Calculated properties

r2SCAN run on YCu₂Zn₂ in P4/nmm finished: volume per atom = 16.6 Å3/atom
r2SCAN run on La₄Pt₃Cu in Pmm2 finished: volume per atom = 25.3 Å3/atom
r2SCAN run on MgCr₂Al₁₀ in Cmcm finished: volume per atom = 16.3 Å3/atom
r2SCAN+rVV10 run on BiScCl₆ in C2 finished: volume per atom = 28.4 Å3/atom
r2SCAN run on La2Zn15Ga2 in R-3m finished: volume per atom = 16.4 Å3/atom
r2SCAN run on CaAgScSe₃ in Cmcm finished: volume per atom = 23.0 Å3/atom
r2SCAN+rVV10 run on C₁₂H₁₀Br₂O₃ in P1̄ finished: volume per atom = 10.5 Å3/atom
r2SCAN run on Ag₂RuF₈ in C2/m finished: volume per atom = 15.0 Å3/atom
r2SCAN run on RbCr5Se8 in C2/m finished: volume per atom = 22.1 Å3/atom
r2SCAN run on Y₃RhIn₅ in P6̄2m finished: volume per atom = 23.9 Å3/atom
r2SCAN+U run on PuO(OH) in P2₁/m finished: volume per atom = 12.6 Å3/atom
r2SCAN run on CrGa in R3̄m finished: volume per atom = 14.9 Å3/atom; vs lab value: volume = 13.78 Å³/atom (diffraction)
r2SCAN run on CsHgPdF5 in Imma finished: volume per atom = 18.4 Å3/atom
r2SCAN run on MgTaCo4 in F-43m finished: volume per atom = 12.7 Å3/atom
r2SCAN run on La₂Cu₂Ag in Cmmm finished: volume per atom = 23.2 Å3/atom
r2SCAN run on ErIr₂Si₂ in I4/mmm finished: volume per atom = 16.2 Å3/atom